{"compound": "Sr₂MgWO₆", "space_group": "I4/m", "system": "-0.8% uniaxial strain along [001]", "method": "PBEsol", "calculated band gap [eV]": 3.01, "observed": "unstrained Sr2MgWO6 (I4/m): optical gap 3.6 eV (at room temperature, from the onset of optical absorption)"}
{"compound": "ordered Ba₀.₅Sr₀.₅ZrO₃", "space_group": "P4/mmm", "system": "+2.4% uniaxial strain along [001]", "method": "PBEsol", "electron effective mass m* [m₀]": 0.49}
{"compound": "CdZnO2", "space_group": "P-4m2", "method": "r2SCANh+SOC", "calculated band gap [eV]": 1.11}
{"compound": "Cd2SeTe", "space_group": "P-6m2", "method": "rSCAN", "average DOS within approximately ±0.2 eV of the Fermi level [states/eV per atom]": 0.100}